{"formula": "CuFe2V3O12", "sg": "P-1", "xc": "HSE06, on the structure from r2SCAN+U", "high-frequency dielectric constant (HSE06)": 5.15}
{"formula": "NaGaTeO5", "sg": "C2/c, #15", "xc": "HSE06, on the structure from r2SCANh", "high-frequency dielectric constant (HSE06)": 3.17}
{"formula": "tetragonal AGS", "xc": "HSE06, on the structure from r2SCAN", "high-frequency dielectric constant (HSE06)": 5.73, "lab value": "electronic permittivity = 5.7 (optical reflectivity)"}
{"formula": "silver metagermanate", "sg": "P212121, #19", "xc": "HSE06, on the structure from r2SCAN", "high-frequency dielectric constant (HSE06)": 4.32}
{"formula": "ordered Hf0.75Zr0.25O2", "sg": "P1, #1", "xc": "HSE06, on the structure from r2SCAN", "high-frequency dielectric constant (HSE06)": 4.49}
{"formula": "Ba2ZnN2", "sg": "I4/mmm, #139", "xc": "HSE06, on the structure from B3LYP", "high-frequency dielectric constant (HSE06)": 5.56}
{"formula": "BaGa2SiSe6", "sg": "P1", "xc": "HSE06, on the structure from r2SCANh", "high-frequency dielectric constant (HSE06)": 5.86}
{"formula": "schiavinatoite (NbBO4)", "xc": "HSE06, on the structure from r2SCAN+rVV10", "high-frequency dielectric constant (HSE06)": 5.04}